First-principles data

Formula; Space group; System; expt.; Method; Remark; Result
Ba5As2O2; Ima2, #46; holes; -; HSE06 + spin-orbit coupling; -; "thermoelectric power at 600 K and a carrier density of 1e+18 cm⁻³ 671 μV K⁻¹; thermoelectric power at 600 K and a carrier density of 1e+19 cm⁻³ 473 μV K⁻¹; thermoelectric power at 600 K and a carrier density of 1e+20 cm⁻³ 276 μV K⁻¹; thermoelectric power at 600 K and a carrier density of 1e+21 cm⁻³ 91 μV K⁻¹"
Y2NiCu3Ga4; P-4m2, #115; -; -; r²SCAN; -; "relative increase in electrical resistivity with temperature at 300 K 0.35 % per K; electrical resistivity at 77 K 4.0 μΩ-cm; 8 nm wire resistivity at 300 K along the best of three axes 27 μΩ-cm; electronic mean free path λ at T = 300 K weighted by contribution to the current 5.4 nm; transport relaxation time τ_tr (Drude model, 300 K) 8.5 fs; electronic thermal conductivity LσT at 300 K (Wiedemann–Franz) 35 W m⁻¹ K⁻¹"
CsSmZnTe3; Cmcm; -; volume = 36.31 Å³/atom (153 K, diffraction); r²SCAN+rVV10; -; volume 36.4 Å³/atom
Cu2CdSnSe2S2; C2; electrons; -; r²SCAN + spin-orbit coupling; The undoped crystal's own electrons and holes change the coefficient by 10 μV/K or more up to 10¹⁸ per cm³ at 600 K and up to 10¹⁹ at 900 K, and the second set's often at heavier doping and lower temperature too. Those values hang on the gap, and on giving electrons and holes the same relaxation time. r2SCAN usually makes a gap too narrow. HSE06 gives these bands a gap of 0.83 eV; "peak thermoelectric power factor per relaxation time at 300 K 0.72 ×10¹⁰ W/(m K² s); peak thermoelectric power factor per relaxation time at 600 K 3.3 ×10¹⁰ W/(m K² s); peak thermoelectric power factor per relaxation time at 900 K 8.9 ×10¹⁰ W/(m K² s)"